PET-OMAD-S (machine-learned potential) predicts that ordered Ge0.125Si0.875C (space group Pm, no. 6) (remark: without LO-TO splitting) has a highest-frequency Γ mode without LO–TO splitting of 892 cm⁻¹. SevenNet-0 (machine-learned potential) predicts that RhCu3Al8 (space group C2, no. 5) (remark: without LO-TO splitting) has a highest-frequency Γ mode without LO–TO splitting of 298 cm⁻¹. LDA predicts that CdI2-type platinum diselenide (P = 1 GPa) (remark: without LO-TO splitting) has a highest-frequency Γ mode without LO–TO splitting of 221 cm⁻¹. PBE gives InAlO3 (space group Pm-3m, no. 221) (remark: without LO-TO splitting) a highest-frequency Γ mode without LO–TO splitting of 759 cm⁻¹. LDA predicts that IrCuAl (space group F-43m, no. 216) (remark: without LO-TO splitting) has a highest-frequency Γ mode without LO–TO splitting of 295 cm⁻¹. PBE predicts that ordered SrZr0.5Hf0.5O3 (space group P4mm, no. 99) (remark: without LO-TO splitting) has a highest-frequency Γ mode without LO–TO splitting of 755 cm⁻¹. MACE-MPA-0 (machine-learned potential) gives HfTi2NbO8 (space group Imm2, no. 44) (remark: without LO-TO splitting) a highest-frequency Γ mode without LO–TO splitting of 676 cm⁻¹. In the lab, NaH (Fm-3m) shows a highest zone-centre phonon of 500.3 cm⁻¹ (powder, zone-centre TO phonon). PBE predicts that rock-salt sodium hydride (remark: doubtful; without LO-TO splitting) has a highest-frequency Γ mode without LO–TO splitting of 506 cm⁻¹. MACE-MPA-0 (machine-learned potential) gives ordered In0.5Ga0.5P0.5Sb0.5 (space group Pmm2, no. 25) (remark: without LO-TO splitting) a highest-frequency Γ mode without LO–TO splitting of 295 cm⁻¹. In experiments on MgTe (phase not stated), the zone-centre TO phonon is 235 cm⁻¹ (300 K, Raman spectroscopy). PET-OMAD-S (machine-learned potential) predicts that MgTe (magnesium telluride) (space group F-43m, no. 216) (remark: without LO-TO splitting) has a highest-frequency Γ mode without LO–TO splitting of 236 cm⁻¹. PET-MAD-S 1.6 (machine-learned potential) predicts that Zr3NbMo2N6 (space group Cm, no. 8) (remark: without LO-TO splitting) has a highest-frequency Γ mode without LO–TO splitting of 597 cm⁻¹. EAM (force field) predicts that CuAl3 (space group C2/m, no. 12) (remark: without LO-TO splitting) has a highest-frequency Γ mode without LO–TO splitting of 435 cm⁻¹. PBEsol predicts that ordered HgS0.5Se0.5 (space group R3m, no. 160) (at the lattice parameters of Cd2SSe) (remark: without LO-TO splitting) has a highest-frequency Γ mode without LO–TO splitting of 255 cm⁻¹. SevenNet-l3i5 (machine-learned potential) predicts that GePbCSn (space group P3m1, no. 156) (remark: without LO-TO splitting) has a highest-frequency Γ mode without LO–TO splitting of 509 cm⁻¹. PBE gives TiN (titanium nitride) (remark: without LO-TO splitting) a highest-frequency Γ mode without LO–TO splitting of 508 cm⁻¹. MACE-MPA-0 (machine-learned potential) gives TiNiAl2 (space group I4/mmm, no. 139) (+3% axial strain in the [001] direction) (remark: without LO-TO splitting) a highest-frequency Γ mode without LO–TO splitting of 333 cm⁻¹. WC gives BiSbAs2O10 (space group P-1) (remark: without LO-TO splitting) a highest-frequency Γ mode without LO–TO splitting of 769 cm⁻¹. Experimentally, Cs2SiF6 (Fm-3m) at ambient pressure has a highest zone-centre phonon of 723 cm⁻¹ (powder, infrared absorption in Nujol mull). PBE gives Cs2SiF6 (cesium hexafluorosilicate) (space group Fm-3m, no. 225) (P = 10 GPa) (remark: without LO-TO splitting) a highest-frequency Γ mode without LO–TO splitting of 711 cm⁻¹. PBE predicts that Ru (ruthenium) ((10-10) biaxial strain, ε = -3%) (remark: without LO-TO splitting) has a highest-frequency Γ mode without LO–TO splitting of 301 cm⁻¹. PBEsol gives PbSnSeTe (space group R3m, no. 160) (P = 3 GPa) (remark: without LO-TO splitting) a highest-frequency Γ mode without LO–TO splitting of 132 cm⁻¹. In experiments on NbC (Fm-3m), the zone-centre TO phonon is 17 THz (zone-centre optical mode, TO and LO not distinguished). PET-MAD-S 1.6 (machine-learned potential) gives NbC (niobium carbide) (space group F-43m, no. 216) (remark: without LO-TO splitting) a highest-frequency Γ mode without LO–TO splitting of 597 cm⁻¹. MACE-MPA-0 (machine-learned potential) gives Cu6SeTe5 (space group Cm, no. 8) (remark: without LO-TO splitting) a highest-frequency Γ mode without LO–TO splitting of 226 cm⁻¹. MACE-MPA-0 (machine-learned potential) gives Cu2ZnO4 (space group I41/amd, no. 141) (remark: without LO-TO splitting) a highest-frequency Γ mode without LO–TO splitting of 615 cm⁻¹. PET-OMAD-S (machine-learned potential) predicts that Cd2HgS2Se (space group P3m1, no. 156) (remark: without LO-TO splitting) has a highest-frequency Γ mode without LO–TO splitting of 280 cm⁻¹. MACE-MPA-0 (machine-learned potential) gives an isolated sheet of As2STe2 (remark: without LO-TO splitting) a highest-frequency Γ mode without LO–TO splitting of 239 cm⁻¹. SevenNet-0+D3(BJ) (machine-learned potential) predicts that Li2AgBr3 (space group C2/m) (remark: without LO-TO splitting) has a highest-frequency Γ mode without LO–TO splitting of 248 cm⁻¹. PET-OMat-S (machine-learned potential) predicts that Ti3V2C2N3 (space group R3m, no. 160) (remark: without LO-TO splitting) has a highest-frequency Γ mode without LO–TO splitting of 673 cm⁻¹. PBEsol gives alpha-zirconium (remark: without LO-TO splitting) a highest-frequency Γ mode without LO–TO splitting of 159 cm⁻¹. PBE predicts that NiSi2 (space group Fm-3m) (remark: without LO-TO splitting) has a highest-frequency Γ mode without LO–TO splitting of 312 cm⁻¹. PBEsol gives ordered Hf0.5Zr0.5N (space group P4/mmm, no. 123) (under biaxial strain of -3% in the (001) plane, other dimensions fixed) (remark: without LO-TO splitting) a highest-frequency Γ mode without LO–TO splitting of 607 cm⁻¹. PET-OMat-S (machine-learned potential) predicts that TaSi6C7 (space group R3m, no. 160) (remark: without LO-TO splitting) has a highest-frequency Γ mode without LO–TO splitting of 876 cm⁻¹. Measurements on ZnS (F-43m) find a highest zone-centre phonon of 277.5 cm⁻¹ (16 K, Raman scattering). PET-OMat-S (machine-learned potential) gives 4H-zinc sulfide (remark: without LO-TO splitting) a highest-frequency Γ mode without LO–TO splitting of 328 cm⁻¹.